{"formula": "ZnCa3O", "sg": "Pm-3m", "case": "-1% (110) biaxial strain", "xc": "PBEsol", "mean atomic volume [Å^3/atom]": 21}
{"formula": "FePd2Ni", "sg": "I4/mmm", "xc": "EAM (force field)", "mean atomic volume [Å^3/atom]": 13}
{"formula": "CoZrSi", "sg": "Pnma", "case": "+2.4% (010) biaxial strain", "xc": "r²SCAN+rVV10", "mean atomic volume [Å^3/atom]": 15}
{"formula": "Hf2Ru2C3", "sg": "C2/m", "xc": "r2SCAN", "mean atomic volume [Å^3/atom]": 12}
{"formula": "Al3In2Sc2N7", "sg": "Cm", "case": "uniaxially strained by -2.4% along [010]", "xc": "CHGNet 0.3.0+D3(BJ) (machine-learned potential)", "mean atomic volume [Å^3/atom]": 10}
{"formula": "AgPt", "sg": "Pm-3m", "xc": "WC", "mean atomic volume [Å^3/atom]": 16}
{"formula": "MgNi7", "sg": "Fm-3m", "xc": "PET-OMat-S (machine-learned potential)", "mean atomic volume [Å^3/atom]": 11}
{"formula": "CsCl-type AlRh", "case": "-2% (110) biaxial strain", "xc": "TPSS", "mean atomic volume [Å^3/atom]": 13}
{"formula": "Ba2AuO2I", "sg": "R-3m", "xc": "LDA", "mean atomic volume [Å^3/atom]": 27}
{"formula": "PbSrCu2Lu2S6", "sg": "Amm2", "case": "uniaxially strained by -0.75% along [100]", "xc": "HSE06", "mean atomic volume [Å^3/atom]": 21}
{"formula": "Al2MgS4", "sg": "R-3m", "xc": "rev-vdW-DF2", "mean atomic volume [Å^3/atom]": 21, "lab value": "Al2MgS4 (Pnma): volume = 19.10 Å³/atom (diffraction)"}
{"formula": "SnRaF6", "sg": "R-3", "xc": "HSE06", "mean atomic volume [Å^3/atom]": 16}
{"formula": "FeN3O3Br", "sg": "P6_3mc", "case": "external pressure of 3 GPa", "xc": "HSE06+D3", "mean atomic volume [Å^3/atom]": 15}
{"formula": "Pd2Rh2Cu", "sg": "Cmcm", "xc": "r2SCAN", "mean atomic volume [Å^3/atom]": 14}
{"formula": "Zn7CaO12", "sg": "Im-3", "case": "+1% (001) biaxial strain", "xc": "PBEsol", "mean atomic volume [Å^3/atom]": 10}
{"formula": "C28H12F4N4O2S2", "sg": "P-1", "case": "external pressure of 4 GPa", "xc": "r²SCAN+D4", "mean atomic volume [Å^3/atom]": 9, "lab value": "C28H12F4N4O2S2 (P-1) at ambient pressure: volume = 11.58 Å³/atom (298 K, diffraction)"}